When AsNO (P32) is calculated with HSE06+BSE, the EB of the lowest-lying direct exciton is 0.532 eV, the lowest optically allowed excitonic transition energy is 3.641 eV and the index of refraction at 589 nm (excitons included) is 2.143.
We ran HSE06+BSE on BClBrI (P21/m, No. 11) (pressurized to 1 GPa) and found that its EB of the lowest-lying direct exciton is 2.027 eV and its lowest optically allowed excitonic transition energy is 3.425 eV.
When tetragonal YOF (P4/nmm) (+1.5% shear strain between [110] and [001]) is calculated with HSE06+BSE, the EB of the lowest-lying direct exciton is 1.002 eV, the lowest optically allowed excitonic transition energy is 6.121 eV and the index of refraction at 589 nm (excitons included) is 1.894. In experiments on unstrained YOF (tetragonal, P4/nmm), the refractive index is 1.728 (at 589 nm, middle principal value).
When LaFBr2 (P63/mmc, No. 194) (uniaxially strained by +1.5% along [11-20]) is calculated with HSE06+BSE (remark: doubtful), the EB of the lowest-lying direct exciton is 1.044 eV, the lowest optically allowed excitonic transition energy is 4.146 eV and the index of refraction at 589 nm (excitons included) is 1.979.
When PF3 (Ama2) is calculated with HSE06+BSE, the EB of the lowest-lying direct exciton is 2.827 eV, the lowest optically allowed excitonic transition energy is 4.629 eV and the index of refraction at 589 nm (excitons included) is 1.536.
We ran HSE06+BSE on GeO2 (germanium dioxide) (I-42d, No. 122) and found that its EB of the lowest-lying direct exciton is 1.065 eV, its lowest optically allowed excitonic transition energy is 4.853 eV and its index of refraction at 589 nm (excitons included) is 1.737. In the lab, GeO2 (amorphous) shows a refractive index of 1.607 (at 589 nm).
When Cs3WO3F3 (R3) is calculated with HSE06+BSE, the EB of the lowest-lying direct exciton is 3.062 eV, the lowest optically allowed excitonic transition energy is 4.529 eV and the index of refraction at 589 nm (excitons included) is 1.729.
When CsSbF6 (Fm-3m) is calculated with HSE06+BSE, the EB of the lowest-lying direct exciton is 4.609 eV, the lowest optically allowed excitonic transition energy is 4.459 eV and the index of refraction at 589 nm (excitons included) is 1.364. In the lab, CsSbF6 (R-3) shows a refractive index of 1.406 (powder, at 589 nm, along c, grain immersion in white light).
We ran HSE06+BSE on CuGaC4N4 (P-43m, No. 215) (uniaxially strained by +1.5% along [111]) and found that its EB of the lowest-lying direct exciton is 1.715 eV, its lowest optically allowed excitonic transition energy is 3.143 eV and its index of refraction at 589 nm (excitons included) is 1.889.
We ran G0W0+BSE on Rb2MgH4 (I4/mmm) and found that its EB of the lowest-lying direct exciton is 0.746 eV, its lowest optically allowed excitonic transition energy is 5.357 eV and its index of refraction at 589 nm (excitons included) is 1.815.
We ran HSE06+BSE on CsYSnCl6 (P312) (-2.25% biaxial strain in the (0001) plane) and found that its EB of the lowest-lying direct exciton is 1.300 eV, its lowest optically allowed excitonic transition energy is 3.642 eV and its index of refraction at 589 nm (excitons included) is 1.966.
When NaLiTeO4 (I-4, No. 82) is calculated with G0W0+BSE, the EB of the lowest-lying direct exciton is 2.684 eV, the lowest optically allowed excitonic transition energy is 5.386 eV and the index of refraction at 589 nm (excitons included) is 1.583.
We ran HSE06+BSE on CaSF6 (C2, No. 5) and found that its EB of the lowest-lying direct exciton is 2.358 eV, its lowest optically allowed excitonic transition energy is 4.416 eV and its index of refraction at 589 nm (excitons included) is 1.600.
We ran HSE06+BSE on Zr2GeTiO8 (I-4, No. 82) (cell parameters taken from Zr2GeSiO8) and found that its EB of the lowest-lying direct exciton is 0.675 eV, its lowest optically allowed excitonic transition energy is 4.669 eV and its index of refraction at 589 nm (excitons included) is 2.300.
We ran HSE06+BSE on ScHf2NbO8 (I-4, No. 82) and found that its EB of the lowest-lying direct exciton is 0.676 eV, its lowest optically allowed excitonic transition energy is 4.425 eV and its index of refraction at 589 nm (excitons included) is 2.322.
When ordered Cs0.5Rb0.5Na2CuS2 (Cmmm, No. 65) is calculated with G0W0+BSE, the EB of the lowest-lying direct exciton is 0.730 eV and the index of refraction at 589 nm (excitons included) is 2.054.
When Mg2TiO4 (magnesium orthotitanate) (C2/m, No. 12) is calculated with HSE06+BSE, the EB of the lowest-lying direct exciton is 1.025 eV, the lowest optically allowed excitonic transition energy is 3.618 eV and the index of refraction at 589 nm (excitons included) is 2.119. Experiment gives Mg2TiO4 (cubic, Fd-3m) a refractive index of 1.959 (at 589 nm).
We ran HSE06+BSE on ZnTiF6 (zinc hexafluorotitanate) (Fm-3m, No. 225) ((001) biaxial strain, ε = -1.5%) and found that its EB of the lowest-lying direct exciton is 2.468 eV, its lowest optically allowed excitonic transition energy is 4.630 eV and its index of refraction at 589 nm (excitons included) is 1.607.
When KSc2F7 (Cmmm, No. 65) is calculated with HSE06+BSE, the EB of the lowest-lying direct exciton is 2.258 eV, the lowest optically allowed excitonic transition energy is 6.705 eV and the index of refraction at 589 nm (excitons included) is 1.610.
We ran HSE06+BSE on AcGaF6 (R-3m, No. 166) (pressurized to 8 GPa) and found that its EB of the lowest-lying direct exciton is 1.220 eV and its index of refraction at 589 nm (excitons included) is 1.648.
We ran HSE06+BSE on Sr2Hf3O8 (C2/m, No. 12) and found that its EB of the lowest-lying direct exciton is 0.939 eV, its lowest optically allowed excitonic transition energy is 5.264 eV and its index of refraction at 589 nm (excitons included) is 1.991.
When Sr2CaF6 (Immm) is calculated with HSE06+BSE, the EB of the lowest-lying direct exciton is 1.364 eV, the lowest optically allowed excitonic transition energy is 7.798 eV and the index of refraction at 589 nm (excitons included) is 1.551.
When Ta2O5 (tantalum pentoxide) (Pmmn, No. 59) is calculated with HSE06+BSE (remark: doubtful: the reference from which the result counts may be unsound), the EB of the lowest-lying direct exciton is 0.593 eV.
We ran HSE06+BSE on RbAuS (Cmcm, No. 63) and found that its EB of the lowest-lying direct exciton is 0.580 eV.